First-principles data

1. Zn4OTe3 in P-43m, +3% equibiaxial strain in (001): PET-OMAD-S (machine-learned potential) E(ε) − E(0) 9.868 meV atom⁻¹, average in-plane stress (tensile positive) 2.225 GPa
2. CuPt4 in I4/m: PBEsol DOS within ~0.4 eV of EF 1.103 states/eV per atom
3. PtSe2 in R-3m: optB88-vdW volume 24 A^3/atom; vs experiment: PtSe2 (P-3m1): volume 20.18 Å³/atom (diffraction)
4. InGaAl2N3Sb in Pm: PBEsol mean bond length between the Sb site and its 4 nearest neighbours 2.922 angstrom